{"formula": "Ga3AsSb2", "sg": "Imm2", "case": "on the lattice of In3AsSb2", "xc": "revPBE+D3(BJ)", "calculated band-gap energy [eV]": 0.00}
{"formula": "Ba2ZrTiO6", "sg": "Fm-3m", "case": "+1% uniaxial strain along [110]", "xc": "PBE0+D3(BJ)", "calculated band-gap energy [eV]": 4.61, "measured": "unstrained Ba2ZrTiO6 (alloy, Pm-3m): band gap 3.3 eV (diffuse reflectance)"}
{"formula": "Al2InP3", "sg": "Pmm2, No. 25", "xc": "HSE06@PBE", "calculated band-gap energy [eV]": 2.17}
{"formula": "HfNbO4", "sg": "P-4m2", "case": "at 20 GPa", "xc": "GGA-PBEsol", "calculated band-gap energy [eV]": 0.00}
{"formula": "Al2InPAs2", "sg": "Imm2, No. 44", "xc": "HSE06@PBE", "calculated band-gap energy [eV]": 2.02}
{"formula": "WO3", "sg": "Cmcm", "case": "+1.2% uniaxial strain along [001]", "xc": "PBE0@PBE", "calculated band-gap energy [eV]": 3.46, "measured": "unstrained WO3 (phase not stated): band gap 2.8 eV (indirect, approximate)"}
{"formula": "GeSc2TiO6", "sg": "R3, No. 146", "xc": "DFT-LDA", "calculated band-gap energy [eV]": 1.67}
{"formula": "GeSi2O6", "sg": "C222, No. 21", "case": "on the lattice of SnSi2O6", "xc": "HSE", "calculated band-gap energy [eV]": 5.37}